Computed values

PBEsol predicts that P substituting for Te in Li3SbTe4 [P-43m] (1 in 16) has a substitution energy of 1.8 eV.
Experimentally, CsH2AsO4 (I-42d) has a density of 3.53 g/cm³ (single crystal). r2SCAN gives caesium dihydrogen arsenate [P2_1/m, monoclinic] a density of 3.654 g/cm³, a mean distance to the nearest neighbour of 1.493 Å, a lattice constant a of 5.113 Å, a lattice constant b of 6.429 Å, a lattice constant c of 7.908 Å and a β of the conventional cell of 106.8 °.
r2SCAN predicts that a neutral Sb vacancy (site 1 of 2) in a sheet of GST-124 (28-atom simulation cell) has a height between the outermost atoms of 10.97 Å, a mean outward shift of the defect site's first shell of neighbours of -0.057 Å and a largest shift of a host atom of 0.534 Å.
LDA predicts that a Ta atom occupying a Nb lattice site in NbMoS4 [P-6m2, hexagonal] (1 of 4 replaced) has a density of states within about 0.4 eV of the Fermi level of 0.353 states/eV per atom.
PBEsol gives C substituting for N (next to 6 Sc) in Sc2InN3 [P-3m1] (1 in 12) a substitution energy of 3.9 eV.
LDA predicts that a (001) slab of silicon(IV) oxide (~9 Å thick) has a theoretical band gap of 3.6 eV.
PBEsol gives the (100) surface of FeB-type TiSi [Pnma] (9.6 Å film) (remark: doubtful: it includes the strain energy of another functional's geometry) a surface energy of 2.8 J/m².
When NiFe (P4/mmm) is measured, the volume is 11.49 Å³/atom (diffraction). EAM (force field) predicts that L10 NiFe [P4/mmm, tetragonal] has a volume of 10 Å³ per atom.
Experiment gives AlN (P63mc) an ionisation energy of 9.5 eV (air-exposed epitaxial film, unchanged after sputter and anneal, synchrotron ARUPS). HSE06@PBE gives the (10-10) face of aluminium nitride (5.4 Å thick layer) an ionization potential of 6.6 eV.
r2SCAN gives a neutral Si vacancy in MgZnSiO4 [Imma, orthorhombic] (28-atom simulation cell) a net spin moment of the cell of 4 μB and a largest spin moment on one atom of 0.416 μB.
CHGNet 0.3.0 (machine-learned potential) gives MnBiRu2O6 [R3] (remark: doubtful: it relaxed to a cell whose proportions differ from the given one's by over 8%) a volume of 12 Å³ per atom.
Experimentally, AgInO2 (R-3m) has a = 3.277, c = 18.878 Å (diffraction). PBEsol gives delafossite AgInO2 [R-3m] a lattice constant a of 3.275 Å and a lattice constant c of 18.83 Å.